Computed values

[SevenNet-l3i5 (machine-learned potential)] Zn2InGaAl2O8 in C2/m: volume per atom = 10.9 Å3/atom
[DFT-PBEsol] ordered In0.5Ga0.5N in P3m1: volume per atom = 13.4 Å3/atom
[rev-vdW-DF2] TaW in Pm-3m: volume per atom = 16.8 Å3/atom
[SevenNet-l3i5 (machine-learned potential)] LaCu2Ge2 in I4/mmm: volume per atom = 18.4 Å3/atom
[DFT-PBE] In3Al3P4As2 in Cm: volume per atom = 24.5 Å3/atom
[MACE-MPA-0 (machine-learned potential)] SnSiGe2 in Cm: volume per atom = 25.3 Å3/atom
[DFT-PBE] RuFe2 in Fmmm: volume per atom = 12.7 Å3/atom
[Stillinger-Weber (force field)] CdHgSe2 in Pmn21: volume per atom = 27.9 Å3/atom
[PET-OMat-S (machine-learned potential)] Y2Sc2InGa2N7 in Imm2: volume per atom = 12.3 Å3/atom
[DFT-PBEsol] Ge5Sn2C5 in Pm: volume per atom = 15.7 Å3/atom
[SevenNet-l3i5 (machine-learned potential)] lead sulphite (PbSO3) in Pnma: volume per atom = 15.5 Å3/atom [measured: PbSO3 (P21/m): volume 14.77 Å³/atom (diffraction)]
[SevenNet-l3i5 (machine-learned potential)] HfNb2TiO8 in Cmm2: volume per atom = 12.1 Å3/atom
[DFT-PBE] NbSb5O6 in I4/mmm: volume per atom = 17.6 Å3/atom
[DFT-PBEsol] Li2Fe2PSb in P4mm: volume per atom = 15.0 Å3/atom
[DFT-PBE] strontium nitride fluoride (Sr2NF) in R-3m: volume per atom = 19.4 Å3/atom
[DFT-r2SCAN] Co2HfSi2 in I4/mmm: volume per atom = 13.1 Å3/atom
[MACE-MPA-0+D3(BJ) (machine-learned potential)] HfZrBr6Cl2 in P1: volume per atom = 31.1 Å3/atom
[DFT-PBE] NiAs-type iron monoselenide: volume per atom = 15.9 Å3/atom [measured: volume 17.06 Å³/atom (diffraction)]
[PET-OMat-S (machine-learned potential)] TiMoAl6 in P-1: volume per atom = 15.4 Å3/atom
[PET-OMat-S+D3(BJ) (machine-learned potential)] MgPb3I8 in P2/m: volume per atom = 39.7 Å3/atom
[DFT-PBEsol] CdZnSnO4 in Imma: volume per atom = 12.8 Å3/atom
[DFT (LDA)] ordered In0.5Ga0.5S in R3m: volume per atom = 22.6 Å3/atom
[PET-MAD-S 1.6 (machine-learned potential)] Ba2GaVO6 in Fm-3m: volume per atom = 12.3 Å3/atom
[DFT-PBE] Al2Ni in P-3m1: volume per atom = 13.8 Å3/atom
[DFT-PBEsol] Ga3AlIn2N6 in P31m: volume per atom = 12.5 Å3/atom
[PET-OMat-S (machine-learned potential)] ordered TaAs0.5P0.5 in Pc: volume per atom = 16.7 Å3/atom
[DFT-PBEsol] ZrTiCo2Sb2 in P-4m2: volume per atom = 17.3 Å3/atom
[PET-OMat-S (machine-learned potential)] orthorhombic tridymite (silicon(IV) oxide) in C2221: volume per atom = 15.6 Å3/atom [measured: volume 15.08 Å³/atom (diffraction)]
[DFT-PBE] delafossite LaCuO2: volume per atom = 18.4 Å3/atom [measured: volume 18.10 Å³/atom (diffraction)]
[DFT-PBE] rock-salt YP in Fm-3m: volume per atom = 22.8 Å3/atom [measured: volume 22.69 Å³/atom (diffraction)]
[r²SCAN+D4] Tl3AlGa2Se5Te in Cm: volume per atom = 28.9 Å3/atom
[DFT-PBEsol] dizirconium silicide (Zr2Si) in I4/mcm: volume per atom = 18.8 Å3/atom [measured: volume 19.29 Å³/atom (diffraction)]